First-principles data

r2SCAN run on NaCl-type ThN (remark: without LO-TO splitting) finished: highest optical phonon frequency at Γ = 359 1/cm
PBEsol run on Cd2MgS3 in Imm2 (remark: without LO-TO splitting) finished: highest optical phonon frequency at Γ = 340 1/cm
r2SCAN run on trigonal SrMgZn2Ge2 in P-3m1, no. 164, (0001)-plane biaxial strain: -1.6% (remark: without LO-TO splitting) finished: highest optical phonon frequency at Γ = 244 1/cm
HSE06 run on hexagonal FrScS2 in P6_3/mmc, no. 194 (remark: without LO-TO splitting) finished: highest optical phonon frequency at Γ = 364 1/cm
PBEsol run on Rh2O3(II)-type In2O3, -0.75% uniaxial deformation along [010] (remark: without LO-TO splitting) finished: highest optical phonon frequency at Γ = 600 1/cm; vs lab value: unstrained In2O3 (cubic bixbyite, Ia-3): highest zone-centre phonon = 628 cm⁻¹ (powder, 300 K, Raman scattering)
EAM (force field) run on orthorhombic Ti4NiPd in Cmmm, no. 65 (remark: without LO-TO splitting) finished: highest optical phonon frequency at Γ = 280 1/cm
PET-MAD-S 1.6 (machine-learned potential) run on Al3B2NP4 in R3m (remark: without LO-TO splitting) finished: highest optical phonon frequency at Γ = 728 1/cm
PET-OMat-S (machine-learned potential) run on orthorhombic ZrAuInSn in Pmmm, no. 47 (remark: without LO-TO splitting) finished: highest optical phonon frequency at Γ = 188 1/cm